DFT results

[PBEsol] CoPt₂Ni (Cmmm, orthorhombic), Fe on the Co site, 12.5% Fe-doped: density of states within about 0.4 eV of the Fermi level = 1.252 states/eV per atom, spin polarisation near the Fermi level = -45.91 %, net spin moment of the cell = 27.71 μB, largest spin moment on one atom = 2.993 μB
[SevenNet-l3i5 (machine-learned potential)] zinc-blende SiGe, neutral Ge antisite on the Si site, Si-rich environment, 32 atoms per supercell: formation energy = -0.15 eV
[LDA] MgCdTe₂ (P3m1, trigonal), Bi on the Mg site, 1 of 9 replaced (remark: doubtful: it includes the strain energy of another functional's geometry): substitution energy = 3.15 eV
[PET-MAD-S 1.6 (machine-learned potential)] Au₃Ag₃In₂ (P2, monoclinic), neutral vacant Ag site (site 1 of 3), 32-atom supercell, elemental reference states: formation energy = 0.35 eV
[PBE+D3(BJ)] W₂S₃Se (Pmc2₁, orthorhombic), two-dimensional (2D) nanosheet, thickness of 2 layers: calculated band gap = 1.20 eV
[HSE06@PBE] BN, C on the N site in a sheet, 11.1% C-doped: electron affinity = 4.38 eV
[PBE+D3(BJ)] In₃Ga₃Se₅Te (Cm, monoclinic), two-dimensional (2D) nanosheet, thickness of 2 layers: cleavage energy = 0.33 J/m²
[PBE] Al₂CTe (R3m, rhombohedral): bulk modulus = 60 GPa
[PBEsol] AuGa (Pnma, orthorhombic), (001) slab, film thickness 9.5 Å: work function = 4.29 eV
[PBEsol] Sc₂InAlGaN₅ (C2/m, monoclinic): calculated band gap = 0.90 eV
[PET-MAD-S 1.6+D3(BJ) (machine-learned potential)] TiAsCl (P3m1, trigonal): volume = 20.6 Å³ per atom
[PBEsol] CsAuO (I4/mmm, tetragonal), F on the O site, 25% F-doped: net spin moment of the cell = 1 μB, largest spin moment on one atom = 0.137 μB
[AM05] α-Sr₂VO₄, (001) slab, film thickness 12.6 Å: work function = 1.19 eV
[PBE] ZnSnO₃ (C2/m, monoclinic), (100) slab, film thickness 10.4 Å: calculated smallest direct gap = 1.643 eV [lab value: bulk ZnSnO3 (R-3): optical gap = 3.7 eV (at an unstated temperature, by optical absorption)]
[PBE] In₄As₃P (P4̄3m, cubic), neutral O interstitial defect, periodic cell with 32 atoms: calculated gap between filled and empty levels = 0.000 eV
[SevenNet-0 (machine-learned potential)] cubic spinel ZnIn₂O₄: shear modulus (Hill average) = 47.90 GPa, Young's modulus (Hill average) = 128.5 GPa, elastic constant C11 = 184.3 GPa, elastic constant C12 = 110.7 GPa, elastic constant C44 = 57.10 GPa, Poisson's ratio (Hill average) = 0.342
[HSE06@PBE] rock-salt RbF (Fm-3m), (001) surface, 8.6 Å film: calculated band gap = 6.79 eV [lab value: bulk RbF (Fm-3m): band gap = 10.4 eV]
[rev-vdW-DF2] L1₂-ordered AgPt₃: volume = 15.8 Å³ per atom [lab value: volume = 14.83 Å³/atom (diffraction)]
[PBE] CaSi, thin (001)-oriented layer, thickness ~8 Å, Ba replacing the outermost Ca atoms: density of states within about 0.2 eV of the Fermi level = 0.527 states/eV per atom
[optB86b-vdW] Rb₃Bi (P6₃/mmc, hexagonal), (0001) slab, film thickness 11.6 Å (remark: doubtful: it includes the strain energy of another functional's geometry): surface energy = 0.22 J/m²
[LDA] TaMo₄ (Fmmm, orthorhombic), (010) slab, film thickness 8.9 Å: calculated band gap = 0.00 eV
[r²SCAN] Zr₄GeSb₇ (Pm, monoclinic), neutral vacant Sb site (site 7 of 7), periodic cell with 24 atoms: mean outward shift of the defect site's first shell of neighbours = -0.084 Å, largest shift of a host atom = 0.281 Å
[MS2] LiAlSiGeO6 (C2): mean electron effective mass = 0.46 electron masses
[PBEsol] Ga₂TeSe, neutral Ga antisite on the Se site in a sheet, periodic cell with 36 atoms: net spin moment of the cell = 0.999 μB, largest spin moment on one atom = 0.137 μB